At the PBE level, Sn2ZrTiO6 in No. 225 shows a mean atomic volume of 13.3 Å³/atom.
At the LDA level, La2CrMnS6 in No. 225 (fixed La2TiMnS6 cell) shows a total magnetic moment per atom of 0.69 μB per atom.
At the HSE06 level, spinel CdY2Se4 shows a calculated direct band gap of 1.523 eV.
At the PBEsol level, CsLuS2 in No. 194 (-1.5% equibiaxial strain in (0001)) shows a mean atomic volume of 26.1 Å³/atom.
According to SevenNet-l3i5 (machine-learned potential), HfRu2NbO8 in No. 10 has a frequency of the lowest Γ-point optical mode (negative values denote imaginary frequencies) of 10.07 cm⁻¹.
According to rev-vdW-DF2, ZnAl2GeO6 in No. 187 (under an applied pressure of 4.5 GPa) has a N(E) within ~0.2 eV of EF of 0.086 states/eV per atom.
At the PBE+U level, V2CrMnO6 in No. 11 shows a total magnetic moment per atom of 1.10 μB per atom.
According to HSE06, InAlPAs in No. 25 has a calculated direct band gap of 1.810 eV.
According to SevenNet-0 (machine-learned potential), Li2VNbO6 in R3 (remark: without LO-TO splitting) has a maximum zone-center phonon frequency (no LO-TO splitting) of 809 cm⁻¹.
At the PW91 level, Ni3Ag3Sn2 in No. 25 shows a N(E) within ~0.2 eV of EF of 0.568 states/eV per atom.
Measurements on unstrained Bi3Se4 (R-3m) find a volume of 29.67 Å³/atom (diffraction). At the GFN1-xTB (tight binding) level, Bi3Se4 in No. 166 (uniaxial strain ε = +0.8% along [11-20]) shows a mean atomic volume of 25.8 Å³/atom.
At the PBE0 level, Mo4S4SeTe3 in No. 156 shows a calculated E_gap of 1.13 eV.